Simulation summary

Formula  Symmetry  Case  measured  Theory  Remark  V/N [A^3/atom]
MgSnN2  R3m  at 2.5 GPa  -  WC  -  13.9
Sr2SnTiO6  P4/mmm  -  -  SevenNet-0 (machine-learned potential)  -  13.1
Ge2PbC3  P3m1  -  -  DFT-PBEsol  -  14.3
KAsF6  R-3  -  volume = 14.17 Å³/atom (291 K, diffraction)  CHGNet 0.3.0 (machine-learned potential)  doubtful  15.7
rutile (TiO2)  -  biaxially strained by -3% in the (100) plane  unstrained TiO2 (P42/mnm): volume = 10.40 Å³/atom (diffraction)  DFT-PBE  -  10.4
ilmenite LiNbO3  -  -  volume = 11.26 Å³/atom (diffraction)  vdW-DF-cx  -  11.1
CsPbIBr2  P4/mmm  -  -  r2SCAN+D3(BJ)  -  44.2
MgCdZn3S5  R3m  -  -  PBE+D4  -  21.1
AuCu3-type ScIn3  Pm-3m  -  volume = 22.18 Å³/atom (diffraction)  DFT-PBEsol  -  22.1
BaCa2F6  P-3m1  P3m1 ordered phase, 33% dissimilar pairs  -  PET-MAD-S 1.6+D3(BJ) (machine-learned potential)  -  15.4
MnPtNi2  Pmmm  -  -  DFT-PBE  -  12.8
Sr2HfTiO6  P4/mmm  at 6 gigapascals  -  DFT (LDA)  -  12.1
MnTe2  Fd-3m  -  MnTe2 (Pa-3): volume = 27.89 Å³/atom (diffraction)  DFT-PBE  -  27.1
B2 WMo  Pm-3m  -  -  DFT-PBEsol  -  15.5
diamond cubic Si  -  -  volume = 20.02 Å³/atom (300 K, diffraction)  DFT (LDA)  -  20.0
Al3AsBi2  P3m1  -  -  DFT-PBEsol  -  28.8
Cr2Te3  P-31c  biaxially strained by +1% in the (0001) plane  unstrained Cr2Te3 (P-31c): volume = 24.27 Å³/atom (diffraction)  DFT-PBEsol  -  23.9
Sc2InAlN4  R3m  +1% biaxial strain in the (0001) plane  -  PET-MAD-S 1.6 (machine-learned potential)  -  11.0
SiGe2N4  P2_1/m  biaxially strained by +3% in the (010) plane  -  PET-OMat-S (machine-learned potential)  -  12.6
MgZn3O4  P3m1  -  -  AM05  -  12.0
CeOS  F-43m  -  -  CHGNet 0.3.0 (machine-learned potential)  -  19.0
Ge3SiO8  C2/m  -1% [001] uniaxial strain  -  PET-OMAD-S (machine-learned potential)  -  9.0
Hf2SnPtS8  P2/m  -  -  PBE+D3(BJ)  -  21.0
GaAlBi2  P-4m2  -  -  PET-OMAD-S (machine-learned potential)  -  31.9